Calculated properties

Within DFT-HSE06, tetragonal Be$_2$GeSiAs$_4$ (space group I$\bar{4}$) is found to have a theoretical band gap of 1.25 eV.

Within r2SCAN+rVV10, the (010) surface of NbTe5 (space group Cmcm) is found to have a work function of 4.24 eV.

Within an independent-particle absorption spectrum (r2SCAN, shifted to HSE06's gap), tetragonal gallium(II) selenide (space group I4/mcm) is found to have a theoretical blueshift of the optical absorption onset from the electronic band gap of 1.45 eV, a birefringence at a wavelength of 589 nm of 0.028 and a refractive index at 589 nm of 3.76. Experimentally, GaSe (hexagonal, P-6m2) has a size of the birefringence of 0.34 (approximate). Experimentally, GaSe (phase not stated) has a refractive index of 2.94 (at 589 nm).

reidite (ZrSiO4) (space group I41/a) was studied in DFT-HSE06, where its theoretical direct band gap equals 6.08 eV.

Within Boltzmann equation in PET-MAD, on a structure that the potential relaxed and DFT didn't, tetragonal Ta$_3$NbB$_4$O$_{16}$ (space group P$\bar{4}$m2) (temperature: 300, grain: 20) is found to have a κ$_l$,avg (grain size 20 nm, 300 K, MLIP-BTE) of 6.99 W/m·K.

Within strained cells' levels (r2SCAN, without spin-orbit coupling), rhombohedral AgBiTeSe (space group R3m) (temperature: 300, bands: hse06, carriers: holes, doping: 19) is found to have a hole deformation potential of 3.7 eV.

B2 IrAl was studied in DFT-r2SCAN, where its E$_{form}$ equals -1.04 eV/atom. As measured, IrAl (Pm-3m) has a formation enthalpy of -185 kJ/mol (give or take 0.018, by direct synthesis calorimetry).

Within r2SCAN+rVV10, orthorhombic RbSr$_{10}$PbSb$_9$ (space group Iba2) is found to have a volume of 34.5 Å3/atom.

Within r2SCAN+U, WMo7O24 (space group R3) is found to have an E$_{form}$ of -1.92 eV/atom.

Within r2SCAN+rVV10, rhombohedral Te$_3$Se$_3$ (space group R$\bar{3}$) is found to have a bulk modulus of 16 GPa.

The (131) facet of orthorhombic Y$_5$Ge$_6$ (space group Cmmm) was studied in DFT-r2SCAN, where its work function equals 3.80 eV.

The (001) surface of PbHfO3 (space group Pbam) was studied in DFT-r2SCAN, where its surface energy per unit area equals 0.87 J/m2.

Within DFT-HSE06, orthorhombic Sn$_2$SbTe$_2$ (space group Pmn2$_1$) (remark: without spin-orbit coupling) is found to have a theoretical band gap of 0.08 eV.

tetragonal In$_4$Ga$_4$GeSiTe$_8$ (space group P$\bar{4}$) (temperature: 600, bands: hse06, carriers: electrons, doping: 19) was studied in phonons at Γ and the response to a field (r2SCAN+rVV10), where its static relative permittivity supplied to AMSET equals 13.0 and its effective polar phonon energy equals 20 meV.

tetragonal CdIn$_2$GeN$_4$ (space group I$\bar{4}$2m) (temperature: 300, grain: 20) was studied in Boltzmann equation in PET-MAD, on a structure that the potential relaxed and DFT didn't, where its coherence (tunnelling) conductivity normalised to total κ$_L$ at 300 K (BTE, MLIP force constants) equals 0.29 %, its four-phonon scattering rate normalized to the total rate for heat-carrying phonons at 300 K (BTE with MLP force constants) equals 6.2 %, its mean free path above which phonons carry half of the heat at 300 K (Boltzmann transport, machine-learned potential) equals 239.6 nm, its κ$_{lat}$ (a axis, 300 K, MLIP-BTE) equals 35.63 W/m·K, its b-axis lattice thermal conductivity at 300 K (machine-learned interatomic potential, phonon BTE) equals 35.63 W/m·K and its c-axis κ$_{lat}$ at 300 K from Boltzmann transport with a machine-learned force field equals 32.17 W/m·K.

Within DFT-r2SCAN, orthorhombic Ba$_2$GaPSe$_2$ (space group Pnma) is found to have a volume of 29.6 Å3/atom.

Within DFT-r2SCAN, monoclinic lithium peroxide (space group C2/m) is found to have a net spin moment of 0.00 μB/atom.

tetragonal TiN$_3$ (space group P4/mmm) was studied in DFT-r2SCAN, where its bulk modulus equals 160 GPa.

bixbyite In2O3 (space group Ia-3) was studied in r2SCANh, where its volume equals 13.0 Å3/atom. Experimentally, it has a volume of 12.94 Å³/atom (diffraction).

CaThH4 (space group P4/mmm) (spin-orbit: if heavy) was studied in Ziman's formula (on r2SCAN's electron-phonon coupling, with PBEsol's spin-orbit correction), where its r2SCAN phonon-limited temperature coefficient of resistivity α at 300 K with any correction for spin-orbit coupling equals 0.424 % per K.

orthorhombic BaCaNb$_2$O$_6$ (space group Pmn2$_1$) was studied in DFT-r2SCAN, where its E$_{form}$ equals -3.04 eV/atom.

trigonal AlSiCN (space group P3m1) was studied in r2SCAN+rVV10, where its theoretical band gap equals 3.83 eV.

Within r2SCAN+rVV10, KNbSe2 (space group Cm) is found to have a net spin moment of 0.00 μB/atom.

monoclinic strontium aluminate (space group P2$_1$) was studied in DFT-r2SCAN, where its bulk modulus equals 87 GPa.

Within r2SCAN+D4, rhombohedral platinum diselenide (space group R$\bar{3}$m) is found to have a D$_{calc}$ of 7.73 g/cm3 and an E$_{hull}$ (compound itself excluded from the hull) of 35 meV per atom. Experiment gives PtSe2 (P-3m1) a density of 9.53 g/cm³.

Within DFT-PBEsol, the (110) facet of cubic LiMg$_6$N$_4$ (space group P$\bar{4}$3m) (remark: perhaps lowered by a distortion) is found to have a surface energy per unit area of 0.18 J/m2.

trigonal KBa$_2$SnBiH$_2$(CN$_2$) (space group P3m1) was studied in HSE06 with spin-orbit coupling, where its overall single-axis fraction of the CBM spin texture (HSE06) equals 50 %, its offset of the smallest direct gap above the band gap from the HSE06 hybrid functional with spin-orbit interaction equals 0.01 eV, its valley splitting energy at the top of the valence band with the HSE06 hybrid functional equals 0.000 meV, its Rashba contribution to the spin texture at the conduction band edge (HSE06) equals 100 % and its proportion of Rashba-type spin texture at the VB edge calculated with HSE06 equals 0.00 %.

Within DD-RSH-CAM with spin-orbit coupling, rhombohedral Ge$_2$TeI$_2$ (space group R$\bar{3}$m) is found to have a theoretical band gap of 1.39 eV.

BeP2 (space group C2/c) was studied in DFT-r2SCAN, where its shear modulus μ equals 78 GPa and its modulus of elasticity in tension equals 183 GPa.

Within DFT-r2SCAN, the (331) facet of antifluorite Rh$_2$As is found to have a work function of 4.68 eV.

Within DFT-r2SCAN, orthorhombic YGe$_2$ (space group Cmcm) is found to have a width of the photon-energy range with indefinite permittivity of 0.00 eV, a C* value in CIELAB colour space of 5, a L* of 75, an a* of 4, a b* (yellowness/blueness) of 3 and a smallest principal value of ħω_p of 2.83 eV.

Within linear response in r2SCAN, tetragonal YZr$_2$N$_3$ (space group I4/mmm) is found to have an electron-phonon interaction constant λ of 0.70.